Rh7Au (#225), ε = +2.4% along [110], all other strain components zero by DFT-PBEsol => density of states within about 0.2 eV of the Fermi energy 1.687 states/eV per atom, total energy per atom referenced to zero strain 10.97 meV atom⁻¹, uniaxial stress σ (positive in tension) 9.939 GPa
TiBa2O2S2 (#11) by evGW0@r2SCAN => calculated electronic band gap 5.08 eV
Mg2GdCu (I4/mmm), on the lattice of Mg2GdAg by LDA+U => magnetic moment 0.00 Bohr magnetons per atom
AgF2H (#166), biaxial ε∥ = +1%, (0001) plane by DFT (LDA) (remark: doubtful) => hole effective mass mh* harmonically averaged over directions 4.705 mₑ
ScPo (P63/mmc) by DFT-HSE06 (remark: doubtful) => average Fermi velocity 4.445 10⁵ m/s
nitronium nitrate (N2O5), pressure: 0.5 GPa by MACE-MPA-0+D3(BJ) (machine-learned potential) => atomic volume 12.3 Å³ per atom [experiment: N2O5 (P63/mmc) at ambient pressure: volume 11.89 Å³/atom (diffraction)]
ordered Zr0.25Ti0.75S2 (#166) by HSE06+D3(BJ) => calculated direct band gap 0.563 eV, hole effective mass mh* harmonically averaged over directions 0.264 mₑ, Voigt–Reuss–Hill shear modulus 25.02 GPa, isotropic Young's modulus in the Voigt–Reuss–Hill (VRH) scheme 64.16 GPa, elastic stiffness constant C11 162.4 GPa, elastic stiffness constant C12 32.24 GPa
NbNaO3 (#221) by GW (G₀W₀@PBE) => calculated electronic band gap 2.84 eV [experiment: optical gap 3.29 eV (cubic, powder, polymerised gel synthesis, UV-visible absorption)]
Ta4W5 (P-3m1) by PET-OMAD-S (machine-learned potential) => elastic stiffness constant C44 78.55 GPa, Poisson's ratio from the Hill-averaged bulk and shear moduli 0.353, longitudinal acoustic velocity (polycrystalline average) 4.299 km s⁻¹, polycrystalline shear wave velocity 2.047 km s⁻¹, ΘD (elastic) 269.4 K
Co2IrW (#63) by DFT-r2SCAN => density of states within about 0.2 eV of the Fermi energy 0.486 states/eV per atom, spin polarization near EF 11.62 %, largest atomic spin magnetic moment 0.943 Bohr magnetons
CuAg7 (#47) by EAM (force field) => ΘD (elastic) 230.8 K
CaWO4 (I41/a), +3% uniaxial strain along [001], other dimensions held by vdW-DF3-opt1 => calculated electronic band gap 4.08 eV
ordered Sn0.5Ge0.5In2Se4 (#160) by DFT-r2SCAN => density of states within about 0.4 eV of the Fermi energy 0.230 states/eV per atom
NbTi2N3 (#71) by DFT-PBEsol => atomic volume 9.7 Å³ per atom
BaLaMn2S5 (P4/mmm) by HSE12s => largest atomic spin magnetic moment 4.287 Bohr magnetons
FeMo4Nb5 (#123) by DFT-PBEsol => density of states within about 0.2 eV of the Fermi energy 0.686 states/eV per atom, spin polarization near EF 8.56 %, largest atomic spin magnetic moment 1.142 Bohr magnetons
VSeS (#6), FM ordering by HSE06+D3(BJ) => calculated electronic band gap 0.00 eV
BiPOS2 (#129), pressure: 2 GPa by SevenNet-0+D3(BJ) (machine-learned potential) => atomic volume 18.2 Å³ per atom
Sc2PAs (P63/mmc) by DFT-HSE06 => bulk elastic modulus 98 GPa
V2AlO6 (C2/m), on the lattice of V2InO6 by DFT-r2SCAN => mean nearest-neighbour (NN) spacing 1.792 angstrom, average distance from the Al site to its 6 nearest neighbors 2.061 angstrom
ordered Mo0.5W0.5SiC2 (#156) by DFT-r2SCAN => E_f 0.13 eV per atom
PbSn3Pd2Ca2 (#8) by PET-OMat-S (machine-learned potential) => Voigt–Reuss–Hill shear modulus 17.53 GPa, isotropic Young's modulus in the Voigt–Reuss–Hill (VRH) scheme 47.31 GPa, Poisson's ratio from the Hill-averaged bulk and shear moduli 0.350, longitudinal acoustic velocity (polycrystalline average) 3.226 km s⁻¹, polycrystalline shear wave velocity 1.551 km s⁻¹, ΘD (elastic) 179.0 K
C4H6Cl10Si4 (#2), pressure: 2 GPa by DFT (LDA) => electron band mass 1.49 mₑ
Al6Cu3Co (#156) by DFT-r2SCAN => elastic stiffness constant C33 304.5 GPa, elastic stiffness constant C44 87.79 GPa, Poisson's ratio from the Hill-averaged bulk and shear moduli 0.212, longitudinal acoustic velocity (polycrystalline average) 7.172 km s⁻¹, polycrystalline shear wave velocity 4.335 km s⁻¹, ΘD (elastic) 589.4 K